DFT results

[HSE06] GaSc2Zn (P4/mmm): DOS near E_F (about ±0.2 eV) = 0.450 states/eV per atom, average electron speed at the Fermi level = 5.157 10⁵ m/s
[r2SCAN+rVV10] lithium gallium sulfide (LiGaS2) (I-42d), fixed LiInS2 cell: calculated lowest direct bandgap = 3.007 eV [experiment: unstrained LiGaS2 (orthorhombic Pna21): band gap = 4.15 eV (single crystal, optical absorption)]
[PBEsol] HgTe2Zn (Pmc2_1): minimum optical phonon frequency ω_min at the Γ point (imaginary modes negative) = 20.29 cm^-1, orientation-averaged phonon thermal conductivity at 300 K = 1.893 W/m·K, lattice thermal conductivity (κ_xx + κ_yy + κ_zz)/3 at 300 K with one isotope per element = 1.905 W/m·K
[r2SCAN] MgCd2BeSe4 (Pm): minimum optical phonon frequency ω_min at the Γ point (imaginary modes negative) = 31.75 cm^-1, relative permittivity ε_r (electronic contribution, averaged over directions) = 5.592, long-wavelength refractive index n_∞ averaged over polarisation directions = 2.365
[r2SCAN] AlAs4GaIn2 (I-42m) (remark: without LO-TO splitting): highest phonon wavenumber at q = 0 (without LO–TO splitting) = 332 cm^-1
[r2SCAN] FeNb5 (P4/mmm), under biaxial strain of -0.8% in the (001) plane: strain perpendicular to the (001) plane = 0.838 %
[MACE-MPA-0 (machine-learned potential)] Au8Cr (I4/mmm): VRH shear modulus G = 24.26 GPa, Hill-averaged Young's modulus = 68.67 GPa, elastic tensor component C11 = 172.4 GPa, elastic tensor component C12 = 109.0 GPa, elastic tensor component C13 = 125.2 GPa, elastic tensor component C33 = 152.9 GPa
[PBEsol] Y3C2 (P-3m1): enthalpy of formation = -0.33 eV/atom
[r2SCAN+SOC] AsLa2Pt2Sb (C2/m): V/N = 24.0 Å³ per atom
[M08-HX] As3Ca4Cs (P4/mmm): calculated lowest direct bandgap = 3.323 eV
[r2SCAN+D3(BJ)] HfSe4Sn2Te4Zr (C2/m): V/N = 28.4 Å³ per atom
[r2SCAN] Cd2MgSe6Zn3 (P3m1), fixed MgCd2Zn3S6 cell: relative permittivity ε_r (electronic contribution, averaged over directions) = 6.030, long-wavelength refractive index n_∞ averaged over polarisation directions = 2.455
[PET-OMat-S (machine-learned potential)] AlAsGa2Sb2 (Imm2): Debye temperature from elastic constants = 277.7 K
[r2SCAN+SOC] iron monosilicide (FeSi) (P6/mmm): calculated E_g = 0.00 eV [experiment: FeSi (cubic): band gap = 0.06 eV (approximate, at or below 100 K; gap disappears on warming)]
[r2SCAN+rVV10] Sn3S2Se2Te2 (P3m1) (remark: without LO-TO splitting): highest phonon wavenumber at q = 0 (without LO–TO splitting) = 299 cm^-1
[r2SCAN] HfNiPtZn (F-43m), +2% equibiaxial strain in (111), other strain components zero: DOS near E_F (about ±0.2 eV) = 0.542 states/eV per atom, average electron speed at the Fermi level = 5.446 10⁵ m/s, E_strain = 14.31 meV/atom, mean in-plane stress (negative in compression) = 7.219 GPa
[WC] CrIr3 (Pm-3m): V/N = 13.6 Å³ per atom
[PBEsol] Cd2HgZn3S6 (P3m1) (remark: doubtful): relative permittivity ε_r (electronic contribution, averaged over directions) = 6.913, orientation-averaged phonon thermal conductivity at 300 K = 3.122 W/m·K, κ_ph(300 K) perpendicular to the c axis = 3.941 W/m·K, lattice thermal conductivity κ_L along c at 300 K = 1.484 W/m·K, lattice thermal conductivity (κ_xx + κ_yy + κ_zz)/3 at 300 K with one isotope per element = 3.208 W/m·K, long-wavelength refractive index n_∞ averaged over polarisation directions = 2.629
[r2SCAN] GaLiSSe (I2_12_12_1), under biaxial strain of +1.5% in the (001) plane: minimum optical phonon frequency ω_min at the Γ point (imaginary modes negative) = 91.30 cm^-1, relative permittivity ε_r (electronic contribution, averaged over directions) = 4.941, long-wavelength refractive index n_∞ averaged over polarisation directions = 2.223
[PBEsol] AgLu2Zr2 (I4/mmm): K_0 = 81 GPa
[r2SCAN] Al2BAs3 (P3m1), at 4.5 GPa (remark: doubtful: two programs disagree under PBEsol): lattice thermal conductivity κ_L along c at 300 K = 38.31 W/m·K
[MACE-MPA-0 (machine-learned potential)] Au3Pd (P6_3/mmc): V/N = 17.4 Å³ per atom
[r2SCAN-L] LaNiP2Ru (I-4m2): V/N = 17.2 Å³ per atom
[HSE06] SnCoGe (F-43m) (remark: doubtful: it includes the strain energy of another functional's geometry): enthalpy of formation = 0.14 eV/atom
[LDA] TiCu2Al (Fm-3m): enthalpy of formation = -0.34 eV/atom
[r2SCAN+D3(BJ)] CaHf2N4Sr (P4mm), under biaxial strain of -0.8% in the (001) plane: V/N = 15.9 Å³ per atom
[r2SCAN] AlBaPdSi2 (I4mm): enthalpy of formation = -0.49 eV/atom
[PBEsol] HfTaW2Mo4 (P4/mmm): DOS near E_F (about ±0.2 eV) = 0.567 states/eV per atom, VRH shear modulus G = 108.3 GPa, Hill-averaged Young's modulus = 284.6 GPa, elastic tensor component C11 = 390.8 GPa, elastic tensor component C12 = 210.9 GPa, elastic tensor component C13 = 164.5 GPa
[AK13] Ga2HfMgO6 (R3), uniaxial strain ε = +1.2% along [11-20]: calculated lowest direct bandgap = 4.796 eV
[BEEF-vdW] barium arsenide (Ba3As2) (P-3m1): enthalpy of formation = -1.11 eV/atom
[r2SCAN] wurtzite indium(III) antimonide, under biaxial strain of -4.5% in the (0001) plane: V/N = 32.9 Å³ per atom [experiment: unstrained InSb (F-43m): volume = 34.12 Å³/atom (diffraction)]
[HSE06+D3(BJ)] S8TiZr3 (R-3m), P = 4 GPa: calculated E_g = 0.73 eV